Calculated properties

[DFT-PBEsol] MnS (space group R-3m), +1.6% biaxial strain in the (0001) plane: mean atomic volume = 16 Å³/atom [expt.: unstrained MnS (F-43m): volume 21.95 Å³/atom (diffraction)]
[PW91] InBAs2 (space group R3m): mean atomic volume = 22 Å³/atom
[DFT-PBE] ordered PbS0.5Se0.5 (space group Pmm2): mean atomic volume = 29 Å³/atom
[DFT (LDA)] ordered NiGe0.5Si0.5 (space group P4/mmm) (remark: doubtful: it relaxed to a cell whose proportions differ from the given one's by over 8%): mean atomic volume = 12 Å³/atom
[PW91] Tl2VCS (space group P-6m2), in the ferromagnetic phase (remark: doubtful): mean atomic volume = 21 Å³/atom
[MACE-MPA-0+D3(BJ) (machine-learned potential)] TlAlSb2 (space group P-4m2): mean atomic volume = 33 Å³/atom
[DFT (LDA)] InN (indium nitride) (space group F-43m): mean atomic volume = 15 Å³/atom [expt.: InN (P63mc): volume 15.39 Å³/atom (diffraction)]
[SevenNet-0 (machine-learned potential)] MnVBi2 (space group P-3m1): mean atomic volume = 23 Å³/atom
[PBE+D3(BJ)] ordered InTe0.5Se0.25S0.25 (space group P3m1), P3m1 ordered phase, 0% dissimilar pairs: mean atomic volume = 31 Å³/atom
[PET-OMat-S (machine-learned potential)] KCaCO3F (space group P-6m2): mean atomic volume = 15 Å³/atom [expt.: volume 14.32 Å³/atom (293 K, diffraction)]
[PET-OMat-S (machine-learned potential)] FeCoNi (space group Imm2), +0.5% uniaxial strain along [010]: mean atomic volume = 11 Å³/atom
[DFT-r2SCAN] Sn7Ge (space group P-43m): mean atomic volume = 34 Å³/atom
[MACE-MPA-0 (machine-learned potential)] intermetallic AlCo3 (space group P-6m2): mean atomic volume = 12 Å³/atom
[DFT-PBEsol] FeNiBi2 (space group Cmmm), +1.2% uniaxial strain along [100]: mean atomic volume = 20 Å³/atom
[SevenNet-0 (machine-learned potential)] antifluorite K2Se (space group Fm-3m), under biaxial strain of -1.5% in the (001) plane: mean atomic volume = 38 Å³/atom [expt.: unstrained K2Se (Fm-3m): volume 37.69 Å³/atom (diffraction)]
[DFT-PBEsol] intermetallic NiAl2 (space group P-3m1): mean atomic volume = 14 Å³/atom
[PET-MAD-S 1.6 (machine-learned potential)] ordered Ba0.5Sr0.5TiO3 (space group P4/mmm), under 12 GPa: mean atomic volume = 12 Å³/atom
[EAM (force field)] Mo6Co7 (space group R-3m): mean atomic volume = 14 Å³/atom [expt.: volume 12.90 Å³/atom (diffraction)]
[DFT-PBEsol] InAl2N3 (indium aluminum nitride) (space group Cm), under biaxial strain of +1% in the (010) plane: mean atomic volume = 12 Å³/atom
[DFT-PBE] HfTi2O6 (hafnium titanium oxide) (space group C222): mean atomic volume = 22 Å³/atom
[DFT-PBEsol] PbAl2S4 (lead aluminum sulfide) (space group Cccm), under biaxial strain of +1% in the (001) plane: mean atomic volume = 23 Å³/atom
[rVV10] GeSSe (space group P3m1): mean atomic volume = 22 Å³/atom
[DFT (LDA)] VSnS4 (space group P2/m): mean atomic volume = 19 Å³/atom
[PET-OMat-S (machine-learned potential)] ordered GeSe0.5Te0.5 (space group R-3m): mean atomic volume = 25 Å³/atom
[DFT-PBE] VWO5 (vanadium tungsten oxide) (space group I4mm), under 7.5 GPa: mean atomic volume = 16 Å³/atom
[DFT-PBEsol] MgSc2S4 (space group Fd-3m), started as I41/amd: mean atomic volume = 21 Å³/atom [expt.: volume 21.43 Å³/atom (diffraction)]
[DFT-PBEsol] B2 IrAl (space group Pm-3m): mean atomic volume = 13 Å³/atom
[SevenNet-l3i5 (machine-learned potential)] Cd2STe (space group R3m): mean atomic volume = 31 Å³/atom
[DFT-PBEsol] BaAl2SnO6 (barium aluminum tin oxide) (space group R32): mean atomic volume = 11 Å³/atom
[BLYP] Al3BiAsSb (space group P3m1): mean atomic volume = 30 Å³/atom
[DFT-PBE] LiCu3O8 (lithium copper oxide) (space group Amm2): mean atomic volume = 12 Å³/atom
[DFT-PBEsol] V2CN (space group P-3m1), +1% [0001] uniaxial strain: mean atomic volume = 9 Å³/atom